HSE predicts that TlRbGeCl$_5$Br [Imm2] has a volume per atom of 29.3 A^3/atom.
GGA-PBEsol gives Al$_2$Ru$_3$W [P4/mmm] ((100)-plane biaxial strain: -2%) a volume per atom of 13.4 A^3/atom.
PET-MAD-S 1.6 (machine-learned potential) gives RuHf$_2$ [P$\bar{3}$m1] a volume per atom of 18.3 A^3/atom.
HSE predicts that vacancy-ordered double perovskite cesium hexabromostannate [Fm$\bar{3}$m] has a volume per atom of 38.4 A^3/atom.
PET-OMat-S (machine-learned potential) gives CdCu$_2$GeS$_2$Te$_2$ [Fmm2] a volume per atom of 24.6 A^3/atom.
BLYP gives B$_4$N$_3$As [P3m1] ((0001)-plane biaxial strain: +1.2%) a volume per atom of 8.2 A^3/atom.
DFT-LDA gives ZrLiRbF$_6$ [P312] a volume per atom of 15.7 A^3/atom.
r²SCAN gives Zn$_2$Li$_2$RbCsO$_4$ [C222] (uniaxial strain ε = +1% along [001]) a volume per atom of 14.7 A^3/atom.
GGA-PBEsol gives AgCuCdGeSeS3 [P1] a volume per atom of 21.5 A^3/atom.
r2SCAN+D3(BJ) predicts that Sc$_3$Se$_2$P$_2$ [C2/m] has a volume per atom of 21.6 A^3/atom.
GGA-PBEsol predicts that Tl2Sn2S3 [C2/m] has a volume per atom of 25.8 A^3/atom.
PET-OMAD-S+D3(BJ) (machine-learned potential) gives AlGaInAs$_3$ [Imm2] a volume per atom of 23.8 A^3/atom.
HSEsol predicts that WGe$_5$C$_6$ [C222] has a volume per atom of 12.1 A^3/atom.
DFT-LDA gives Ti6Sc2O [P-3m1] a volume per atom of 15.9 A^3/atom.
TM gives wurtzite-derived Mg$_2$PN$_3$ ((100)-plane biaxial strain: +1%) a volume per atom of 10.9 A^3/atom. Experimentally, unstrained Mg2PN3 (Cmc21) has a volume of 10.87 Å³/atom (diffraction).
DFT-LDA predicts that HfCdN$_2$ [R$\bar{3}$m] ((0001)-plane biaxial strain: +1.6%) has a volume per atom of 12.3 A^3/atom.
OFR2 predicts that Al$_2$Mg$_6$La [P4/mmm] has a volume per atom of 22.9 A^3/atom.
r2SCAN+rVV10 predicts that Pt$_2$Sn$_2$S$_3$Se$_5$ [Pm] has a volume per atom of 23.3 A^3/atom.
GGA-PBEsol gives HgCu$_2$SiS$_4$ [I$\bar{4}$2m] a volume per atom of 18.8 A^3/atom.
GGA-PBEsol gives ordered Al$_{1.25}$Ga$_{0.75}$O$_3$ [P1] (remark: doubtful: the cell isn't fully relaxed) a volume per atom of 8.7 A^3/atom.
AM05 gives InCuPdTi [F$\bar{4}$3m] a volume per atom of 15.4 A^3/atom.
vdW-DF2 predicts that wurtzite indium arsenide (uniaxial strain ε = +0.8% along [0001]) has a volume per atom of 32.6 A^3/atom. When unstrained InAs (F-43m) is measured, the volume is 27.79 Å³/atom (diffraction).
SevenNet-l3i5 (machine-learned potential) predicts that Sr2AlNbO6 [I4/m] (remark: doubtful) has a volume per atom of 12.2 A^3/atom.
r²SCAN gives BiTlMgCl$_6$ [P312] ((11$\bar{2}$0)-plane biaxial strain: +2.4%) a volume per atom of 31.9 A^3/atom.
r²SCAN predicts that BeSnPAs [I212121] has a volume per atom of 21.0 A^3/atom.
N12 predicts that Al$_4$P$_2$AsSb [Amm2] ((001)-plane biaxial strain: +0.75%) has a volume per atom of 22.5 A^3/atom.
SevenNet-l3i5 (machine-learned potential) gives WTa$_2$B$_4$ [Immm] a volume per atom of 10.2 A^3/atom.
PET-MAD-S 1.6 (machine-learned potential) predicts that Cs2PoBrCl5 [No. 107] ((100) biaxial strain, ε = +1%) has a volume per atom of 34.5 A^3/atom.
GGA-PBEsol predicts that Heusler AlCu$_2$Ti ((110)-plane biaxial strain: +1%) has a volume per atom of 13.4 A^3/atom. In the lab, unstrained AlCu2Ti (Fm-3m) shows a volume of 13.66 Å³/atom (diffraction).
GGA-PBEsol predicts that InSrS$_2$Cl [C2/m] has a volume per atom of 27.4 A^3/atom.
MACE-MPA-0 (machine-learned potential) predicts that lead metastannate [R$\bar{3}$c] has a volume per atom of 14.0 A^3/atom. Experiment gives PbSnO3 (Fd-3m) a volume of 15.39 Å³/atom (diffraction).
r²SCAN gives delafossite ScCuO2 [R-3m] (+1.5% biaxial strain in the (11-20) plane) a volume per atom of 12.9 A^3/atom. Measurements on unstrained ScCuO2 (R-3m) find a volume of 12.75 Å³/atom (diffraction).